Computed values

At the DFT (PBEsol) level, Ga₆InAs₇ (space group R3m) (2 GPa) shows a computed VBM–CBM gap of 0.15 eV.
At the SevenNet-l3i5 (machine-learned potential) level, Al₄CoRhIr₂ (space group P4/mmm) shows a G_VRH of 66.21 GPa, an E_Hill of 178.9 GPa, an elastic constant C11 of 245.4 GPa, an elastic constant C12 of 177.8 GPa, an elastic constant C13 of 175.4 GPa and an elastic constant C33 of 252.9 GPa.
According to PET-MAD-S 1.6 (machine-learned potential), PbCdS₂ (space group P4/mmm) has an average volume per atom of 21.7 Å^3/atom.
According to rigid-ion Morse (force field), GeSnO₄ (space group Cmmm) (uniaxial strain ε = +1.5% along [010]) has a lowest optical-branch frequency at the BZ center (negative for an imaginary mode) of 158.1 cm^-1.
At the SevenNet-l3i5 (machine-learned potential) level, TiIrRu2Si4 (space group Pm) shows a lowest optical-branch frequency at the BZ center (negative for an imaginary mode) of 102.0 cm^-1.
At the DFT (PBEsol) level, Mg₄TeSe₃ (space group P-43m) (remark: without LO-TO splitting) shows a maximum zone-center phonon frequency (no LO-TO splitting) of 312 cm^-1.
According to DFT (PBEsol), hexagonal lanthanum(III) chloride (space group P6₃/m) (under biaxial strain of -2.4% in the (0001) plane, other dimensions fixed) (remark: without LO-TO splitting) has a maximum zone-center phonon frequency (no LO-TO splitting) of 265 cm^-1. In experiments on unstrained LaCl3 (P63/m), the highest zone-centre phonon is 217 cm⁻¹ (Raman scattering).
At the DFT (PBE) level, cubic spinel Rh₂CuO₄ (ε_biax = +1% in the (001) plane) shows a computed VBM–CBM gap of 0.00 eV.
At the MEAM (force field) level, MnCo3 (space group P4/mmm) (+1% biaxial strain in the (001) plane) shows an average volume per atom of 11.2 Å^3/atom.
According to LAK, a sheet of PTeAsSe2 (+6% uniaxial strain in its plane, at right angles to a shortest lattice vector, other dimensions held) (remark: doubtful) has an EA of 4.58 eV.
According to DFT (PBE), MnYAs (space group Cmcm) has an a-axis lattice constant of 4.090 Å, a unit-cell edge length b of 7.505 Å and a unit cell dimension c of 15.54 Å.
At the DFT (r2SCAN) level, BiNi₂Y₂Sb (space group R3m) shows a computed minimum direct energy gap of 1.145 eV.